According to GGA-PBE, As substituting for Se (6-fold site) in a sheet of Sb4SSe2Te3 (1 in 4) has a calculated width of the largest electronic gap close to E$_{F}$ of 0.400 eV and a calculated E$_{LUMO}$ − E$_{HOMO}$ of 0.000 eV. According to PBE0@PBE, a neutral hafnium self-interstitial (Hf$_{\mathrm{i}}$) in HfCaO$_{2}$F$_{2}$ [R3m] (periodic cell with 24 atoms) has a calculated width of the largest electronic gap close to E$_{F}$ of 4.640 eV. At the r2SCAN+D3(BJ) level, F substituting for O in a sheet of Tl2O (1 in 12) shows a calculated width of the largest electronic gap close to E$_{F}$ of 1.058 eV and a calculated E$_{LUMO}$ − E$_{HOMO}$ of 0.000 eV. According to HSE03, arsenic replacing sulfur (As$_{\mathrm{S}}$) in a sheet of GaS (in-plane strain ε$_{xx}$ = ε$_{yy}$ = +1.2%, 5.56% As) has a calculated width of the largest electronic gap close to E$_{F}$ of 1.783 eV, a calculated E$_{LUMO}$ − E$_{HOMO}$ of 0.654 eV, a net spin magnetisation per cell of 1 Bohr magnetons and a maximum local spin moment of 0.259 Bohr magnetons. According to HSE, AlBN$_{2}$ [P3m1] has a calculated width of the largest electronic gap close to E$_{F}$ of 5.497 eV and a calculated E$_{LUMO}$ − E$_{HOMO}$ of 5.497 eV. According to DFT-LDA, TiSi$_{3}$C$_{4}$ [P3m1] has a calculated width of the largest electronic gap close to E$_{F}$ of 1.037 eV and a calculated E$_{LUMO}$ − E$_{HOMO}$ of 1.037 eV. According to GGA-PBEsol, bismuth replacing mercury (Bi$_{\mathrm{Hg}}$) (next to 4 S) in ordered HgS$_{0.75}$Te$_{0.25}$ [P$\bar{4}$m2] (12.5% Bi doping) has a calculated width of the largest electronic gap close to E$_{F}$ of 0.355 eV and a calculated E$_{LUMO}$ − E$_{HOMO}$ of 0.000 eV. At the SCAN level, nitrogen replacing oxygen (N$_{\mathrm{O}}$) (site 2 of 6) in ordered Hf$_{0.25}$Zr$_{0.75}$O$_{2}$ [Amm2] (12.5% N doping) shows a calculated width of the largest electronic gap close to E$_{F}$ of 1.404 eV and a calculated E$_{LUMO}$ − E$_{HOMO}$ of 1.217 eV. At the HSE06@PBE level, a two-dimensional (2D) nanosheet of ZrNCl shows a calculated width of the largest electronic gap close to E$_{F}$ of 3.185 eV and a calculated E$_{LUMO}$ − E$_{HOMO}$ of 3.185 eV. At the mBJ level, sulfur replacing arsenic (S$_{\mathrm{As}}$) (next to 3 Al and 1 Ga) in AlGa$_{2}$As$_{3}$ [P2$_{1}$] (1/12 substitution) shows a calculated width of the largest electronic gap close to E$_{F}$ of 1.520 eV and a calculated E$_{LUMO}$ − E$_{HOMO}$ of 0.000 eV. According to RPBE, MgCdZn4O6 [P1] has a calculated width of the largest electronic gap close to E$_{F}$ of 0.933 eV and a calculated E$_{LUMO}$ − E$_{HOMO}$ of 0.933 eV. At the HSE03 level, TiSiC$_{2}$ [P6$_{3}$mc] shows a calculated width of the largest electronic gap close to E$_{F}$ of 1.805 eV and a calculated E$_{LUMO}$ − E$_{HOMO}$ of 1.805 eV. According to r2SCAN+rVV10, a neutral S-on-Sn antisite (next to 6 Se) in SnSSe [P3m1] (24-atom cell) has a calculated width of the largest electronic gap close to E$_{F}$ of 0.714 eV and a calculated E$_{LUMO}$ − E$_{HOMO}$ of 0.714 eV. Experiment gives SnSSe (alloy, P-3m1) a band gap of 1.59 eV (nanostructure, diffuse reflectance). At the DFT-LDA level, Ge substituting for Ga (next to 1 Ga, 1 S and 2 Te) in a sheet of Ga4Te2SeS (6.25% Ge) shows a calculated width of the largest electronic gap close to E$_{F}$ of 1.279 eV and a calculated E$_{LUMO}$ − E$_{HOMO}$ of 0.000 eV. According to r2SCAN+rVV10, neutral antisite platinum on the tin sublattice (Pt$_{\mathrm{Sn}}$) in PtSn$_{3}$S$_{7}$Se [R3m] (periodic cell with 24 atoms) has a calculated width of the largest electronic gap close to E$_{F}$ of 0.935 eV and a calculated E$_{LUMO}$ − E$_{HOMO}$ of 0.935 eV. At the GGA-PBE level, tin replacing indium (Sn$_{\mathrm{In}}$) in CuAu-ordered In$_{0.5}$Ga$_{0.5}$P (1/8 substitution) shows a calculated width of the largest electronic gap close to E$_{F}$ of 0.654 eV and a calculated E$_{LUMO}$ − E$_{HOMO}$ of 0.000 eV. In experiments on undoped In0.5Ga0.5P (alloy, F-43m), the band gap is 1.9 eV (298 K, direct, random alloy (disordered Ga/In)). At the HSE06@PBE level, a neutral missing selenium atom (v$_{\mathrm{Se}}$) (site 4 of 4) in ordered W$_{0.75}$Mo$_{0.25}$Se$_{2}$ [P$\bar{6}$m2] (periodic cell with 36 atoms) shows a calculated width of the largest electronic gap close to E$_{F}$ of 1.175 eV and a calculated E$_{LUMO}$ − E$_{HOMO}$ of 1.175 eV. According to PBE0@PBE, P substituting for Se in K2SeS2 [Cc] (1 in 6) has a calculated width of the largest electronic gap close to E$_{F}$ of 2.202 eV, a calculated E$_{LUMO}$ − E$_{HOMO}$ of 2.202 eV, a net spin magnetisation per cell of 1 Bohr magnetons and a maximum local spin moment of 0.200 Bohr magnetons. At the HSE06@PBE level, ordered Na$_{0.5}$Li$_{0.5}$NbO$_{3}$ [R3] shows a calculated width of the largest electronic gap close to E$_{F}$ of 5.134 eV and a calculated E$_{LUMO}$ − E$_{HOMO}$ of 5.134 eV. According to HSE06@PBE, bismuth replacing antimony (Bi$_{\mathrm{Sb}}$) in Na3As-type Na$_{3}$Sb (1/6 substitution) has a calculated width of the largest electronic gap close to E$_{F}$ of 0.890 eV and a calculated E$_{LUMO}$ − E$_{HOMO}$ of 0.890 eV. As measured, Na3Sb (hexagonal, Na3As type, P63/mmc) has a band gap of 1.1 eV (n-type). According to HSE06@PBE, neutral antisite germanium on the silicon sublattice (Ge$_{\mathrm{Si}}$) (site 4 of 5) in ordered Ge$_{0.5}$Si$_{2.5}$N$_{4}$ [Pm] (periodic cell with 28 atoms) has a calculated width of the largest electronic gap close to E$_{F}$ of 5.500 eV and a calculated E$_{LUMO}$ − E$_{HOMO}$ of 5.500 eV. At the HSE06@PBE level, an isolated sheet of GeBiSbTe4 shows a calculated width of the largest electronic gap close to E$_{F}$ of 1.265 eV and a calculated E$_{LUMO}$ − E$_{HOMO}$ of 1.265 eV. According to DFT-LDA, silver replacing silicon (Ag$_{\mathrm{Si}}$) (site 1 of 2) in ordered Ge$_{0.25}$Si$_{0.75}$O$_{2}$ [Cmmm] (1/6 substitution) (remark: doubtful) has a calculated width of the largest electronic gap close to E$_{F}$ of 2.115 eV. According to HSE06@PBE, carbon replacing nitrogen (C$_{\mathrm{N}}$) (site 1 of 2) in beta-Si$_{3}$N$_{4}$ (1/16 substitution) (remark: doubtful) has a calculated width of the largest electronic gap close to E$_{F}$ of 2.497 eV and a net spin magnetisation per cell of 1 Bohr magnetons. Experimentally, undoped Si3N4 (amorphous) has a band gap of 5.0 eV (approximate value).